DFT results

1. 9R-ZnS (#160): GGA-PBEsol (remark: without LO-TO splitting) highest optical phonon frequency at Γ 337 1/cm; vs lab value: ZnS (F-43m): highest zone-centre phonon = 278 cm⁻¹ (at 16 K, by Raman scattering)
2. Sn<sub>2</sub>Pb<sub>3</sub>Si<sub>3</sub> (#35), +1% (001) biaxial strain, out-of-plane dimension fixed: HSE06 hybrid DFT DOS within ~0.2 eV of E<sub>F</sub> 0.087 states/eV per atom, strain energy per atom 2.161 meV per atom, average in-plane stress (σ<sub>xx</sub> + σ<sub>yy</sub>)/2 (tensile > 0) 1.043 GPa